DFT results

With rVV10, we obtain for Ga<sub>4</sub>TeSe<sub>3</sub> (space group P3m1) (+2.25% uniaxial strain along [11-20]) a softest optical mode frequency at q = 0 (negative if unstable) of 16.00 cm^-1.
Calculations on rock-salt ZnO (-1.6% biaxial strain in the (001) plane) with DFT (PBEsol) yield an E<sub>strained</sub> − E<sub>unstrained</sub> of 4.061 meV atom⁻¹ and an average in-plane stress (tensile positive) of -4.194 GPa.
With DFT (PBEsol), we obtain for CoNiSi<sub>4</sub> (space group R-3m) (-2.4% biaxial strain in the (0001) plane) a volume of 12 Å3/atom.
With PET-MAD-S 1.6 (machine-learned potential), we obtain for YScAlN<sub>3</sub> (space group P3m1) (on the lattice of YScGaN3) a B<sub>0</sub> of 167 GPa.
Calculations on Ag6Cr2MnF18 (space group P-3m1) with PBE+U yield a largest local magnetic moment (spin contribution) of 3.040 μ_B.
With DFT (r2SCAN), we obtain for PbCdSe<sub>2</sub> (space group R-3m) (+3% biaxial strain in the (0001) plane) a hole effective mass (harmonic mean over directions) of 0.349 m₀, an E<sub>strained</sub> − E<sub>unstrained</sub> of 12.48 meV atom⁻¹ and an average in-plane stress (tensile positive) of 2.489 GPa.
With DFT (PBE), we obtain for cubic perovskite BaTiO<sub>3</sub> (+3% biaxial strain in the (001) plane, other dimensions held) (remark: doubtful) a hole effective mass (harmonic mean over directions) of 1.248 m₀.
With DFT (PBEsol), we obtain for Ge5S3Te2 (space group R-3m) a mass density of 5.505 g/cm^3, an average distance from each atom to its closest neighbor of 2.763 Å, a lattice constant a of 3.946 Å, a c of 47.96 Å and a mean Ge-site bond distance (CN = 6) of 2.786 Å.
Calculations on Sn3Ge8Si3 (space group Cm) (+1.5% uniaxial strain along [001]) with DFT (PBE) yield a lattice constant a of 13.75 Å, a unit cell dimension b of 4.128 Å, a c of 12.73 Å, a mass density of 4.724 g/cm^3, an average distance from each atom to its closest neighbor of 2.501 Å and a distance from tin to the closest atom in its first coordination shell of 2.594 Å.
In experiments on V2O5 (Pmmn), the formation enthalpy is -373 kcal/mol (298 K). Calculations on V<sub>2</sub>O<sub>5</sub> (space group P-1) with PBE+D3(BJ) yield an enthalpy of formation of -2.2 eV/atom.
With DFT (PBEsol), we obtain for GaBAs<sub>2</sub> (space group R3m) an enthalpy of formation of 0.0 eV/atom.
Calculations on Sc2Au2O3Se3 (space group C2) (+1% uniaxial strain along [100]) with DFT (PBEsol) yield an E<sub>strained</sub> − E<sub>unstrained</sub> of 0.737 meV atom⁻¹ and a uniaxial normal stress (compression negative) of 1.345 GPa.
Calculations on AlB5N3P3 (space group P3m1) with rev-vdW-DF2 yield a lattice constant a of 2.968 Å, a c of 17.28 Å, a mass density of 2.722 g/cm^3 and an average distance from each atom to its closest neighbor of 1.777 Å.
Calculations on Li2Mn3SbO8 (space group C2/m) with PET-OMat-S (machine-learned potential) yield a volume of 11 Å3/atom.
With PET-OMat-S (machine-learned potential), we obtain for HfZrN<sub>2</sub> (space group C2/m) an enthalpy of formation of -1.8 eV/atom.
With HSE06@PBE, we obtain for MgZn5O6 (space group Cm) (+0.8% biaxial strain in the (001) plane) a calculated minimum direct energy gap of 2.778 eV.
Calculations on La<sub>2</sub>NiIn<sub>5</sub>Ga<sub>5</sub> (space group I-4m2) (+1.6% biaxial strain in the (001) plane) with DFT (PBE) yield a relative change in the (001) interplanar spacing of -1.274 %.
With revPBE, we obtain for SnOS (space group P2<sub>1</sub>3) (remark: doubtful: the gap is so narrow that the bands may be inverted) a hole effective mass (harmonic mean over directions) of 1.406 m₀.
With PET-OMat-S (machine-learned potential), we obtain for Cd<sub>3</sub>Se<sub>2</sub>Te (space group P-3m1) a volume of 25 Å3/atom.
Calculations on GeHfO4 (space group F-43m) with SevenNet-l3i5 (machine-learned potential) yield an enthalpy of formation of -2.5 eV/atom.
With DFT (PBE), we obtain for InNiPdSn (space group P3m1) an enthalpy of formation of 0.0 eV/atom.
In the lab, KCdF3 (Pnma) shows a volume of 16.13 Å³/atom (diffraction). With PET-OMAD-S (machine-learned potential), we obtain for cubic KCdF<sub>3</sub> a volume of 17 Å3/atom.
Calculations on Ni3Zn3Ge2 (space group Pm) with PET-OMat-S (machine-learned potential) yield a volume of 13 Å3/atom.
With DFT (PBE), we obtain for 4H-BaRuO3 (space group P63/mmc) (remark: doubtful) an electronic DOS in a window of about ±0.4 eV centered on the Fermi energy of 0.638 states/eV per atom.